DFT results

TiWN$_2$ in P3m1, no. 156 by SevenNet-l3i5 (machine-learned potential) => volume 12 Å³/atom
sphalerite ZnSe, biaxial ε$_∥$ = +3%, (111) plane by PBE => volume 25 Å³/atom; vs measured: unstrained ZnSe (F-43m): volume 22.76 Å³/atom (diffraction)
B2 IrAl in Pm-3m, no. 221 by r2SCAN => volume 13 Å³/atom
Sc$_2$InGaO$_6$ in R3, no. 146, ordered R3 structure with 23% unlike-atom pairs by PBE => volume 12 Å³/atom
K in Im-3m, no. 229 by PBEsol => volume 71 Å³/atom; vs measured: volume 72.23 Å³/atom (78 K, diffraction)
Ga$_3$SbAs$_2$ in P3m1, no. 156 by PBEsol => volume 25 Å³/atom
Hf$_2$W$_5$N$_7$ in C2/m, no. 12 by PBE => volume 11 Å³/atom
Cu$_2$InGaO$_4$ in P-3m1, no. 164 by rSCAN => volume 12 Å³/atom
GaAl$_2$As$_3$ in P3m1, no. 156, ε_[1-100] = +0.8%, uniaxial by GFN1-xTB (tight binding) => volume 23 Å³/atom
MgZrRuIn in P4mm, -1.5% uniaxial strain along [110] by PBEsol => volume 19 Å³/atom
Pb2BiTaO6 in Pmm2, at 6 GPa by rev-vdW-DF2 => volume 15 Å³/atom
Si$_5$C$_3$ in Pm, no. 6, ε_[100] = -1%, uniaxial by PET-MAD-S 1.6 (machine-learned potential) => volume 13 Å³/atom